Within r²SCAN, tetragonal BaTl<sub>7</sub>Pb (space group I4mm) is found to have a V/N of 32.5 Å³ per atom.

Within r²SCAN, orthorhombic LaB<sub>2</sub>N<sub>3</sub> (space group Fdd2) is found to have a V/N of 12.8 Å³ per atom.

orthorhombic K<sub>2</sub>(NO<sub>2</sub>)Cl (space group Pmc2<sub>1</sub>) was studied in HSE06+D3, where its V/N equals 18.9 Å³ per atom.

Within r²SCAN, tetragonal CeThO<sub>4</sub> (space group P4/mmm) is found to have a V/N of 14.0 Å³ per atom.

monoclinic NaI<sub>2</sub>O<sub>4</sub>F<sub>3</sub> (space group C2/m) was studied in HSE, where its V/N equals 16.4 Å³ per atom.

LiMg2In2 (space group I4/mmm) was studied in r²SCAN, where its V/N equals 21.7 Å³ per atom.

hexagonal Ba<sub>5</sub>In<sub>3</sub>Ga<sub>2</sub>Bi (space group P-6m2) was studied in r²SCAN, where its V/N equals 34.4 Å³ per atom.

SiO2 (space group Cc) was studied in r2SCAN+rVV10, where its V/N equals 14.4 Å³ per atom. Experiment gives SiO2 (Cc) a volume of 14.65 Å³/atom (diffraction).

Within r²SCAN, YAlSi (space group Cmcm) is found to have a V/N of 19.6 Å³ per atom. In experiments on it, the volume is 19.57 Å³/atom (diffraction).

Within r2SCAN+rVV10, orthorhombic K<sub>2</sub>SeS<sub>2</sub> (space group Cmc2<sub>1</sub>) is found to have a V/N of 27.1 Å³ per atom.

Th5Ge3 (space group P63/mcm) was studied in r²SCAN, where its V/N equals 27.8 Å³ per atom.

Within r²SCAN, trigonal YCuZnSb<sub>2</sub> (space group P3m1) is found to have a V/N of 23.7 Å³ per atom.

Within r²SCAN, orthorhombic Na<sub>2</sub>CuAlAs<sub>2</sub> (space group Ibam) is found to have a V/N of 19.4 Å³ per atom.

CoCrF6 (space group P-1) was studied in r2SCAN+U, where its V/N equals 11.6 Å³ per atom.

Within r2SCAN+rVV10, cubic RbAu (space group Fm-3m) is found to have a V/N of 40.1 Å³ per atom. When RbAu (Pm-3m) is measured, the volume is 34.41 Å³/atom (293 K, diffraction).

BaAg2CuTe3 (space group P21/m) was studied in r²SCAN, where its V/N equals 27.6 Å³ per atom.

Within r2SCAN+rVV10, K2Na6Ni3Ga4 (space group P-3m1) is found to have a V/N of 30.0 Å³ per atom.

Within r²SCAN, SrMgTaN3 (space group Cc) is found to have a V/N of 15.8 Å³ per atom.

tetragonal ZrZnGa<sub>2</sub> (space group P4/mmm) was studied in GGA-PBEsol, where its V/N equals 16.2 Å³ per atom.

hexagonal LaRhP (space group P6<sub>3</sub>/mmc) was studied in r²SCAN, where its V/N equals 20.6 Å³ per atom.

hexagonal BaCu (space group P6<sub>3</sub>/mmc) was studied in r²SCAN, where its V/N equals 35.9 Å³ per atom.

Within r2SCAN+rVV10, tetragonal Cs<sub>2</sub>CdH<sub>4</sub> (space group I-4m2) is found to have a V/N of 24.4 Å³ per atom.

Within rev-vdW-DF2, rhombohedral Sn<sub>2</sub>SeI<sub>2</sub> (space group R-3m) is found to have a V/N of 35.0 Å³ per atom.

Within r2SCAN+rVV10, tetragonal K<sub>2</sub>UO<sub>4</sub> (space group I4/mmm) is found to have a V/N of 17.5 Å³ per atom. As measured, K2UO4 (I4/mmm) has a volume of 17.62 Å³/atom (diffraction).

Within r²SCAN, orthorhombic WO<sub>3</sub> (space group Amm2) is found to have a V/N of 14.0 Å³ per atom. In the lab, WO3 (P21/c) shows a volume of 13.22 Å³/atom (diffraction).

monoclinic Sn<sub>3</sub>O<sub>4</sub> (space group C2/m) was studied in optB86b-vdW, where its V/N equals 16.6 Å³ per atom.

Within GGA-PBE, trigonal Lu<sub>4</sub>NH<sub>4</sub> (space group P-3m1) is found to have a V/N of 13.2 Å³ per atom.

Within r²SCAN, hexagonal BaIn<sub>2</sub>P<sub>2</sub> (space group P6<sub>3</sub>/mmc) is found to have a V/N of 28.1 Å³ per atom. Measurements on BaIn2P2 (P21/m) find a volume of 26.92 Å³/atom (90 K, diffraction).

Within r2SCAN+rVV10, Cu2HgF8 (space group I422) is found to have a V/N of 12.9 Å³ per atom.

orthorhombic Zn(OH)F (space group Pnma) was studied in r2SCAN+rVV10, where its V/N equals 9.2 Å³ per atom. Measurements on it find a volume of 9.38 Å³/atom (diffraction).

tetragonal La<sub>2</sub>O<sub>2</sub>(SO<sub>4</sub>) (space group I-42m) was studied in r2SCAN+D4, where its V/N equals 14.8 Å³ per atom.

Within r²SCAN, CdHTeF (space group P63) is found to have a V/N of 24.1 Å³ per atom.